DFT results

Cs2NaMoF6 (Fm-3m)
functional: revTPSS
volume: 17 Å³/atom

BeTe (Fm-3m, #225)
functional: r2SCAN+D3(BJ)
volume: 19 Å³/atom

CdIn<sub>2</sub>SiN<sub>4</sub> (I-42m, #121), under an applied pressure of 15 GPa
functional: mBEEF
volume: 13 Å³/atom

CaMgSe<sub>2</sub> (P4/mmm, #123), -0.5% (100) biaxial strain
functional: PBEsol+D3
volume: 22 Å³/atom

Cu2CdGeSe2Te2 (Fmm2)
functional: PBEsol
volume: 25 Å³/atom

LaCu2InO4 (P-3m1)
functional: LDA
volume: 16 Å³/atom

SrCuAgGeS<sub>3</sub>Se (P1, #1), under an applied pressure of 8 GPa
functional: PBEsol
volume: 19 Å³/atom

SrCaAu2Sn2 (P-3m1)
functional: r2SCAN+D3(BJ)-ATM+SOC
volume: 25 Å³/atom

Hf<sub>3</sub>ZrTi<sub>2</sub>N<sub>6</sub> (P4/mmm, #123)
functional: PBEsol
volume: 11 Å³/atom

SrAl<sub>2</sub>O<sub>4</sub> (Pnma, #62), under an applied pressure of 5 GPa
functional: SevenNet-0 (machine-learned potential)
volume: 10 Å³/atom
experiment: SrAl2O4 (P21) at ambient pressure: volume = 13.71 Å³/atom (diffraction)

PtRh<sub>4</sub>Au<sub>4</sub> (I4/mmm, #139)
functional: PBEsol
volume: 15 Å³/atom

Sc<sub>2</sub>Ru<sub>4</sub>BCSi<sub>2</sub> (Amm2, #38)
functional: LDA
volume: 13 Å³/atom

SrAlInSnO6 (R3)
functional: HSE06
volume: 12 Å³/atom

MgHgSn<sub>2</sub>As<sub>4</sub> (I-4, #82)
functional: LDA
volume: 27 Å³/atom

Ag<sub>2</sub>SiS<sub>3</sub> (Cc, #9), under uniaxial strain of -1% in the [010] direction
functional: HISS
volume: 21 Å³/atom

YGa<sub>2</sub> (Cmcm, #63)
functional: BEEF-vdW
volume: 22 Å³/atom
experiment: YGa2 (P6/mmm): volume = 21.05 Å³/atom (diffraction)

EuMn<sub>2</sub>As<sub>2</sub> (P-3m1, #164)
functional: HSE06
remark: not the ground state; doubtful
volume: 24 Å³/atom

cubic diamond (C), under uniaxial strain of -1.2% in the [111] direction
functional: LDA
volume: 5 Å³/atom
experiment: unstrained C (Fd-3m): volume = 5.67 Å³/atom (313 K, diffraction)

Cs<sub>2</sub>SrPbBi<sub>2</sub> (P-4m2, #115)
functional: PBEsol+D3
volume: 45 Å³/atom

CaCu<sub>2</sub>In (Fm-3m, #225)
functional: PBEsol
volume: 18 Å³/atom

NaBO<sub>2</sub> (I-42d, #122)
functional: r²SCAN
volume: 8 Å³/atom
experiment: NaBO2 (R-3c): volume = 11.08 Å³/atom (diffraction)

NaAg<sub>2</sub>PoF (P4/mmm, #123)
functional: PET-MAD-S 1.6 (machine-learned potential)
volume: 21 Å³/atom

Co<sub>5</sub>Ge (Amm2, #38)
functional: r²SCAN
volume: 11 Å³/atom

MnCo<sub>2</sub>Ga<sub>3</sub> (P4/mmm, #123), -1.2% (110) biaxial strain
functional: r²SCAN
volume: 12 Å³/atom